Simulation summary

PBEsol predicts that Ti3Co4Al (P4/mmm, #123) has a volume per atom of 12.3 Å³/atom. r2SCAN gives PbGeSeO6 (P312) (+0.75% uniaxial strain along [0001]) a volume per atom of 12.9 Å³/atom. HSE06 predicts that MgCd3Zn2S6 (P3m1) (-3% biaxial strain in the (11-20) plane) has a volume per atom of 22.5 Å³/atom. PBEsol predicts that K2SrNb2O7 (I4/mmm, #139) has a volume per atom of 14.2 Å³/atom. PET-OMat-S (machine-learned potential) gives Zr4Hg (C2/m, #12) a volume per atom of 22.8 Å³/atom. PBEsol gives SnZn4SeTe4 (I4/mmm, #139) a volume per atom of 23.3 Å³/atom. HSE06+D3 predicts that C6H14Te5 (C2) (at 3 GPa) has a volume per atom of 12.3 Å³/atom. PBEsol predicts that Be3HgSe4 (P-43m, #215) has a volume per atom of 19.6 Å³/atom. PET-OMat-S (machine-learned potential) gives GeSi8C (Cm) a volume per atom of 18.3 Å³/atom. MS1 predicts that Hf2OsPdP2 (P-4m2, #115) has a volume per atom of 17.7 Å³/atom. rVV10 predicts that C10H12Sb2O4 (P-1, #2) has a volume per atom of 11.5 Å³/atom. Measurements on unstrained C8H6BrN3O2 (P-1) find a volume of 11.27 Å³/atom (298 K, diffraction). rVV10 predicts that C8H6BrN3O2 (P-1, #2) (-2.4% (001) biaxial strain) has a volume per atom of 10.3 Å³/atom. Experiment gives Fe3N (P6322) a volume of 10.58 Å³/atom (diffraction). MACE-MPA-0 (machine-learned potential) predicts that Fe3N (P-6m2, #187) has a volume per atom of 9.8 Å³/atom. PET-OMat-S (machine-learned potential) gives Ti2Nb2AgCu5 (P4mm, #99) a volume per atom of 14.9 Å³/atom. PBEsol predicts that ordered Zr0.5Ti2.5O4 (Cmmm, #65) has a volume per atom of 10.1 Å³/atom. r2SCAN gives BaSr2Ti3O9 (P4/mmm, #123) (-0.5% (100) biaxial strain) a volume per atom of 12.2 Å³/atom. When AuCl3 (P21/c) at ambient pressure is measured, the volume is 26.81 Å³/atom (diffraction). HSE06+D3 gives AuCl3 (P21/c) (at 4 GPa) a volume per atom of 22.6 Å³/atom. PET-OMat-S (machine-learned potential) gives MnCo2Ni (P4/mmm) a volume per atom of 11.1 Å³/atom. Measurements on ZrRh (Pm-3m) find a volume of 17.24 Å³/atom (diffraction). PBEsol gives ZrRh (Cmmm, #65) a volume per atom of 17.2 Å³/atom. PET-OMat-S (machine-learned potential) predicts that TaNbZn4Tl2 (P4/mmm, #123) (+1% (110) biaxial strain) has a volume per atom of 17.9 Å³/atom. GAM predicts that HfSi4C4Sn (Cm, #8) (-1.5% (001) biaxial strain) has a volume per atom of 13.3 Å³/atom. PBEsol predicts that La4AsPTe2 (Pmm2, #25) (-3% (001) biaxial strain) has a volume per atom of 29.0 Å³/atom. In the lab, YNi (Pnma) shows a volume of 20.34 Å³/atom (diffraction). r2SCAN gives YNi (P63/mmc, #194) a volume per atom of 20.6 Å³/atom. PBEsol gives CaPbSn2Te4 (Imma, #74) (Imma ordered phase, 46% dissimilar pairs) a volume per atom of 32.0 Å³/atom. LDA predicts that CuRuFeAl (F-43m, #216) has a volume per atom of 12.0 Å³/atom. PBEsol gives Ca2Ru3O8 (C2/m, #12) a volume per atom of 12.1 Å³/atom. PBEsol gives NiAg6 (R-3m, #166) a volume per atom of 15.8 Å³/atom. MACE-MPA-0 (machine-learned potential) gives NiRu6Al (P4/mmm, #123) a volume per atom of 13.6 Å³/atom. r2SCAN+SOC gives Zr3Ti3Sn2Ge (P-62m, #189) a volume per atom of 19.9 Å³/atom. In experiments on unstrained AgInSe2 (I-42d), the volume is 27.00 Å³/atom (diffraction). PET-OMAD-S (machine-learned potential) gives chalcopyrite AgInSe2 (I-42d) (-0.5% biaxial strain in the (110) plane) a volume per atom of 27.2 Å³/atom. MACE-MPA-0 (machine-learned potential) gives CaCd2O3 (Cmmm, #65) a volume per atom of 15.4 Å³/atom. PET-OMAD-S (machine-learned potential) predicts that double perovskite Ba2YSbO6 (Fm-3m) has a volume per atom of 14.9 Å³/atom.